First-principles data

DFT-HSE06 predicts that BrSSc (space group Pmmn) has a computed direct band gap of 3.19 eV.
perturbation theory (r2SCAN) predicts that Ga$_4$GeSb$_2$Te (space group I-42m) has an ε$_∞$ (AMSET input) of 14.5.
DFT-r2SCAN gives O$_9$Ta$_3$Tl (space group P2$_1$/m) a max. principal κ$_L$ (300 K, BTE, r2SCAN) of 3.81 W m-1 K-1.
AMSET without the carriers' screening of phonons (r2SCAN's bands fitted to HSE06's, with spin-orbit coupling) predicts that GeLi$_2$PbS$_4$ (space group I-42m) (temperature: 600, bands: hse06, carriers: holes, doping: 19) has an AMSET hole drift mobility at T = 600 K of 5 cm² V⁻¹ s⁻¹, a second-best-axis μ$_p$ at 600 K computed with AMSET of 6 cm² V⁻¹ s⁻¹, a fraction of hole scattering due to polar phonons in the pure crystal at 600 K of 99 %, an intrinsic hole–polar-phonon scattering rate at 600 K of 544.5 per ps, a hole drift mobility μ computed using AMSET at a carrier density of 10¹⁹ cm⁻³ and 600 K of 5 cm² V⁻¹ s⁻¹ and a p-type conductivity at p = 10¹⁹ cm⁻³ and 600 K (AMSET) of 8 S/cm.
r2SCAN+rVV10 gives magnesium metaborate (space group C2/c) an incompressibility of 174 GPa.
r2SCAN+rVV10 gives CdHg$_2$O$_6$S (space group P-1) an average volume per atom of 14 Å³/atom. In experiments on it, the volume is 14.59 Å³/atom (diffraction).
G0W0 from HSE06 with spin-orbit coupling predicts that cubic gallium arsenide has a signed inversion gap at the G0W0 level (negative when bands are inverted) of 1.63 eV and an energy margin of the class assignment at the G0W0 level of 1.63 eV.
r2SCAN+rVV10 predicts that sodium hexafluoroarsenate (space group R-3) has a shear modulus G of 13 GPa and an elastic modulus of 31 GPa.
Boltzmann equation in the hybrid HSE06 gives SScTe (space group Cmcm) (temperature: 300) (remark: without scattering by electrons; metallic, and in good metals electrons carry most of the heat; the lattice part leaves out scattering by electrons, so may be too high) an average lattice thermal conductivity at 300 K from the Boltzmann transport equation (HSE06) of 5.75 W m-1 K-1, a lattice thermal conductivity along the least conductive direction at 300 K (BTE, HSE06) of 2.32 W m-1 K-1 and a ratio of κ$_L$ along the most conductive direction to that along the least conductive at 300 K (Boltzmann transport, HSE06) of 3.41.
DFT-HSE06 gives P$_2$SrZn$_2$ (space group P-3m1) a computed energy gap of 1.5 eV. Experiment gives it an optical gap of 1.7 eV (an indirect gap, at an unstated temperature, from a diffuse-reflectance Tauc plot, on a powder).
DFT-r2SCAN predicts that AuNb$_3$ (211) (space group Pm-3n) has a WF of 4.0 eV.
DFT-r2SCAN predicts that Ba$_4$Cd$_3$Na (space group P4/mmm) has an average volume per atom of 41 Å³/atom.